DFT results

1. ordered Na0.5Li0.5VO3 [C2/c, #15]: r²SCAN shifted to the HSE06 gap threshold energy for direct absorption of 1 per micrometer 4.79 eV, calculated absorption onset relative to the band gap 0.07 eV, threshold energy for direct absorption of 10 per micrometer 4.88 eV, absorption coefficient at 589 nm from direct transitions 0.00 per μm, maximum theoretical PV efficiency for a 0.5-micrometer-thick absorber (direct absorption only) 0.0 %
2. AlMn2Si [I4/mmm, #139]: r2SCAN Mn 3d PDOS at EF (states/eV/Mn atom) 0.94, Al 3p PDOS at EF (states/eV/Al atom) 0.13, Si 3p PDOS at EF (states/eV/Si atom) 0.23
3. Bi2CoZr6 [P-62m, #189]: r2SCAN real part of the dielectric constant at a wavelength of 633 nm 3.0, ε2 at 633 nm 21
4. H12N8NiO6 [P-3c1, #165]: r²SCAN+rVV10 second-order elastic constant C11 65.9 GPa, second-order elastic constant C12 36.5 GPa, second-order elastic constant C13 27.5 GPa, second-order elastic constant C33 75.6 GPa, second-order elastic constant C44 4.8 GPa, second-order elastic constant C14 0.8 GPa
5. BaCoO5Sm2 [Immm, #71]: r²SCAN+U EFG Vzz (Ba) -8.81 ×10²¹ V/m², Ba-site field-gradient asymmetry parameter 0.68, absolute value of eQV_zz/h at the barium nucleus 50.3 MHz, highest Ba NQR frequency 27.0 MHz, EFG Vzz (Co) 12.3 ×10²¹ V/m², Co-site field-gradient asymmetry parameter 0.28
6. AgVO(AsO4) [C2/c]: HSE06 largest unsigned sphere-projected magnetic moment among vanadium sites 0.81 μ_B
7. C16H16FN3O4 [P-1, #2]: HSE06 calculated band-gap energy 3.66 eV
8. NaSi3BO8 [P-1]: r2SCAN bulk modulus 76 GPa [lab value: bulk modulus = 68.7 GPa (triclinic feldspar, B ordered in T1o, high-pressure powder X-ray diffraction)]
9. CuAsSe2 [Pnma]: r²SCAN with spin–orbit coupling r²SCAN energy gap with spin-orbit interaction 0.33 eV
10. La3Pd4Zn7 [C2/m, #12]: r2SCAN La 5d PDOS at EF (states/eV/La atom) 0.98, La 4f PDOS at EF (states/eV/La atom) 0.12, Pd 4d PDOS at EF (states/eV/Pd atom) 0.14, Zn 3d PDOS at EF (states/eV/Zn atom) 0.008
11. Rb [I4/mmm, #139]: r2SCAN modulus of rigidity 0.9 GPa, Young's modulus E 2.5 GPa, Poisson ratio (ν) 0.34, density ρ 1.50 g/cc, B 2.6 GPa, AU 4.9 [lab value: Rb (Im-3m): Young's modulus = 2.34 GPa; Rb (bcc, Im-3m): shear modulus = 0.91 GPa (298 K, annealed), Poisson's ratio = 0.292, bulk modulus = 2.5 GPa; Rb (body-centered cubic, Im-3m): density = 1.532 g/cm³]
12. AsLa2Pd [Cmcm, #63]: r²SCAN+rVV10 number of electrons in occupied 4s states per As atom 1.5, EF-referenced center of mass of the occupied As 4s partial DOS -10.25 eV, number of electrons in occupied 4p states per As atom 3.7, EF-referenced center of mass of the occupied As 4p partial DOS -2.33 eV
13. Br5K3Mn [I4/mcm, #140]: r²SCAN+U+rVV10 number of electrons in occupied 3p states per K atom 6.0, K 3p-band center vs. VBM (occupied states) -12.45 eV, number of electrons in occupied 3d states per Mn atom 5.2, Mn 3d-band center vs. VBM (occupied states) -3.15 eV, number of electrons in occupied 4p states per Br atom 5.7, Br 4p-band center vs. VBM (occupied states) -1.58 eV
14. Rh3Ga5 [P-1]: r2SCAN average QTAIM charge of Rh -0.80 e, average QTAIM charge of Ga 0.48 e
15. CaMg2ZnF8 [Cmmm]: r²SCAN shifted to the HSE06 gap real part of the refractive index for E ∥ a at 589 nm 1.41, nb(589 nm) 1.41, refractive index along the c axis at 589 nm 1.43
16. BiCrO6Sb [P4_2nm, #102]: r²SCAN+U calculated minimum direct band gap 0.32 eV, calculated band gap with SOC 0.26 eV
17. La2P2PdRh [P-6m2, #187]: r2SCAN abs. cross section per particle volume (small sphere in water, 400–700 nm) 16 μm²/μm³, abs. cross section per particle volume (small sphere in water, 700–1350 nm) 7.5 μm²/μm³
18. pseudowollastonite-type NO2SiY [C2/c, #15]: r2SCAN second-order elastic constant C46 4.3 GPa
19. CeCu2Ge2 [I4/mmm, #139]: r2SCAN plasma frequency 3.22 eV, r.m.s. Fermi speed 4.69 ×10⁵ m/s, ρλ 22.9 ×10⁻¹⁶ Ω m², minimum plasma energy ħω_p 2.93 eV, largest principal plasma frequency 3.36 eV, figure of merit ρλ along the optimal transport axis 21.6 ×10⁻¹⁶ Ω m² [lab value: CeCu2Ge2 (I4/mmm): plasma energy = 5.28 eV (film, 295 K, FTIR transmission up to 7000 cm-1)]
20. GeSbTe [Pnna, #52]: r²SCAN+rVV10 electron effective mass 0.40 m₀
21. CaLaMnMoO6 [Pc, #7]: r²SCAN+U EFG Vzz (Mo) 6.98 ×10²¹ V/m², Mo-site field-gradient asymmetry parameter 0.36, absolute value of eQV_zz/h at the molybdenum nucleus 3.71 MHz, highest Mo NQR frequency 1.09 MHz
22. Cl7Cs3Hg2 [I4/mmm, #139]: r²SCAN+rVV10 first-neighbor distance r(Hg–Cl) 2.60 angstrom, first-neighbor distance r(Cs–Cl) 3.43 angstrom
23. Ir3Sn7 [Im-3m, #229]: r2SCAN formation energy from the elements -0.25 eV/atom
24. CrNaO4Ti [Imma, #74]: r²SCAN+U Weiss temperature -6.4 K